COTe [R3m] was studied in HSE06+D3, where its calculated electronic band gap equals 3.98 eV. WSe2 [P-3m1] (at 8 GPa) was studied in LDA, where its calculated electronic band gap equals 0.00 eV. In experiments on WSe2 (2H, P63/mmc) at ambient pressure, the band gap is 1.2 eV.